First-principles data

Task: estimate the DFT (r2SCAN) result for EuZnSn (Pnma).
Answer: shear modulus of elasticity 35.4 GPa and Young's modulus E 86 GPa

Task: estimate the DFT-PBE result for RuP4 (C2221).
Answer: shear modulus of elasticity 106 GPa and Young's modulus E 256 GPa

Task: estimate the DFT (r2SCAN) result for CaIr4CdB4 (F222).
Answer: shear modulus of elasticity 58 GPa and Young's modulus E 159 GPa

Q: What does DFT (r2SCAN) give for Pr3MgBi5 (P63/mcm)?
A: The shear modulus of elasticity is 11 GPa and the Young's modulus E is 31 GPa.

Q: What does DFT (r2SCAN) give for V3AlB2 (Pmmn)?
A: The shear modulus of elasticity is 155 GPa and the Young's modulus E is 369 GPa.

Q: What does r²SCAN+rVV10 give for ordered HgI0.5Br1.5 (R-3)?
A: The shear modulus of elasticity is 2 GPa and the Young's modulus E is 6 GPa.

Q: What does r²SCAN+rVV10 give for Tl2SnTe2 (P-3m1)?
A: The shear modulus of elasticity is 13.4 GPa and the Young's modulus E is 34.3 GPa.

Q: What does r²SCAN+U give for MnAsO4 (Cmmm)?
A: The shear modulus of elasticity is 94 GPa and the Young's modulus E is 238 GPa.

Task: estimate the DFT (r2SCAN) result for antifluorite Mg2Si.
Answer: shear modulus of elasticity 51 GPa and Young's modulus E 119 GPa
When it is measured, the shear modulus is 47.6 GPa (single crystal, isotropic average of measured single-crystal elastic constants) and the Young's modulus is 120 GPa (antifluorite).

Q: What does DFT (r2SCAN) give for IrSbTe (P213)?
A: The shear modulus of elasticity is 89 GPa and the Young's modulus E is 218 GPa.

Task: estimate the DFT (r2SCAN) result for CrSi2-type HfSn2.
Answer: shear modulus of elasticity 61 GPa and Young's modulus E 153 GPa

Q: What does DFT-PBE give for Cr3Be (Pm-3n)?
A: The shear modulus of elasticity is 125 GPa and the Young's modulus E is 317 GPa.

Task: estimate the DFT (r2SCAN) result for BaSr2F6 (P-3m1).
Answer: shear modulus of elasticity 30 GPa and Young's modulus E 80 GPa

Task: estimate the DFT (r2SCAN) result for CaAl2O4 (P2/c).
Answer: shear modulus of elasticity 58 GPa and Young's modulus E 154 GPa

Task: estimate the r²SCAN+rVV10 result for Cs2V4O11 (Pmm2).
Answer: shear modulus of elasticity 17 GPa and Young's modulus E 45 GPa

Task: estimate the DFT (r2SCAN) result for Cs2BaXeO6 (Fm-3m).
Answer: shear modulus of elasticity 33.2 GPa and Young's modulus E 85.4 GPa